Computed values

We ran SevenNet-0 (machine-learned potential) on AlPbP (space group R3m, #160) and found that its atomic volume is 26.0 Å³ per atom.
When Hg5Se2Te3 (space group R3m, #160) is calculated with SevenNet-l3i5 (machine-learned potential), the lowest zone-center optical phonon frequency (negative if imaginary) is 15.94 1/cm.
When zincblende SiGe (space group F-43m, #216) (under uniaxial strain of +2.4% in the [001] direction) is calculated with DFT-LDA (remark: without LO-TO splitting), the top zone-centre optical mode is 408 1/cm. As measured, Si0.5Ge0.5 (diamond-type random alloy, Fd-3m) has a highest zone-centre phonon of 490 cm⁻¹ (film, 300 K, Raman scattering).
When SrCuO6I (space group P312, #149) (under uniaxial strain of +1.5% in the [1-100] direction) is calculated with HSE, the lowest zone-center optical phonon frequency (negative if imaginary) is 119.2 1/cm.
We ran GGA-PBEsol on Ba2YAlO5 (space group Imma) (on the lattice of Ba2InAlO5) (remark: without LO-TO splitting) and found that its top zone-centre optical mode is 805 1/cm.
We ran r²SCAN on Mn6InGaC2 (space group Fm-3m, #225) (under uniaxial strain of -1% in the [001] direction) and found that its density of states within about 0.2 eV of the Fermi energy is 0.428 states/eV per atom, its degree of spin polarisation around E_F is -44.22 %, its highest spin moment of any atom is 3.201 Bohr magnetons, its strain energy is 0.986 meV/atom and its uniaxial tensile stress (negative in compression) is -2.435 GPa.
We ran r²SCAN on Zn5Se3STe (space group Cm, #8) (+1% biaxial strain parallel to (001)) and found that its lattice constant a is 21.16 angstrom, its b is 4.075 angstrom, its cell length c is 5.624 angstrom, its density is 5.146 g/cm^3, its average nearest-neighbor distance ⟨d_NN⟩ is 2.432 angstrom and its shortest S nearest-neighbour distance is 2.354 angstrom.
When Li2CdSiSeS2Te (space group P1, #1) is calculated with GGA-PBEsol, the relative permittivity ε_r (electronic contribution, averaged over directions) is 5.961 and the directionally averaged long-wavelength refractive index is 2.442.
When NbTi2RuN4 (space group P3m1, #156) is calculated with PET-MAD-S 1.6 (machine-learned potential), the atomic volume is 10.1 Å³ per atom.
When Sc3CuO (space group Pm-3m) is calculated with GGA-PBEsol, the atomic volume is 15.7 Å³ per atom.
We ran HSE on ScPd5As (space group P4/mmm) and found that its calculated energy band gap is 0.00 eV.
We ran PET-MAD-S 1.6+D3(BJ) (machine-learned potential) on wurtzite-stannite CZTSe and found that its highest phonon frequency at q = 0 for the cell used in the calculation is 229.9 1/cm.
We ran r²SCAN+rVV10 on chi-WCo3 (under uniaxial strain of -2% in the [0001] direction) and found that its calculated energy band gap is 0.00 eV.
When Sn3Si7 (space group I-4m2, #119) is calculated with GGA-PBEsol (remark: without LO-TO splitting), the top zone-centre optical mode is 461 1/cm.
We ran PET-OMat-S (machine-learned potential) on LuIn3GaN5 (space group R3m, #160) and found that its lowest zone-center optical phonon frequency (negative if imaginary) is 44.82 1/cm, its lattice thermal conductivity (κ_xx + κ_yy + κ_zz)/3 at 300 K is 33.17 W m-1 K-1, its κ_L perpendicular to c at 300 K is 39.77 W m-1 K-1 and its κ_l,avg (300 K, no isotope scattering) is 33.60 W m-1 K-1.
When V5Pt (space group Cmmm) is calculated with GGA-PBEsol, the atomic volume is 13.2 Å³ per atom.
We ran r²SCAN on MgZnGeO4 (space group Imma, #74) and found that its ε_s is 10.5.
When BaYB2O6 (space group R-3) is calculated with GGA-PBEsol, the formation energy per atom is -2.77 eV atom⁻¹.
When FrCu3S2 (space group P-3m1) is calculated with TM, the calculated energy band gap is 1.41 eV.
We ran PET-OMat-S (machine-learned potential) on In4PAsSb2 (space group P3m1, #156) and found that its lowest zone-center optical phonon frequency (negative if imaginary) is 23.92 1/cm, its lattice thermal conductivity (κ_xx + κ_yy + κ_zz)/3 at 300 K is 6.657 W m-1 K-1, its κ_L perpendicular to c at 300 K is 7.073 W m-1 K-1, its c-axis phonon thermal conductivity κ_ph at T = 300 K is 5.823 W m-1 K-1 and its κ_l,avg (300 K, no isotope scattering) is 6.676 W m-1 K-1.
We ran DSH on CsScSe2 (space group R3m, #160) and found that its calculated min. direct gap is 3.299 eV.
When GaPbS (space group R-3m, #166) is calculated with rev-vdW-DF2, the density is 6.683 g/cm^3, the average nearest-neighbor distance ⟨d_NN⟩ is 2.511 angstrom, the lattice constant a is 3.552 angstrom, the cell length c is 42.17 angstrom and the mean bond length between the Pb site and its 4 nearest neighbours is 3.375 angstrom.
When TiAuIn2 (space group P4/mmm, #123) (-3.6% [001] uniaxial strain, lateral dimensions fixed) is calculated with WC, the density of states within about 0.2 eV of the Fermi energy is 0.521 states/eV per atom and the mean carrier speed at the Fermi energy is 4.341 10⁵ m/s.
When PbCd2S3 (space group Imm2) is calculated with N12 (remark: doubtful: it includes the strain energy of another functional's geometry), the formation energy per atom is -0.44 eV atom⁻¹.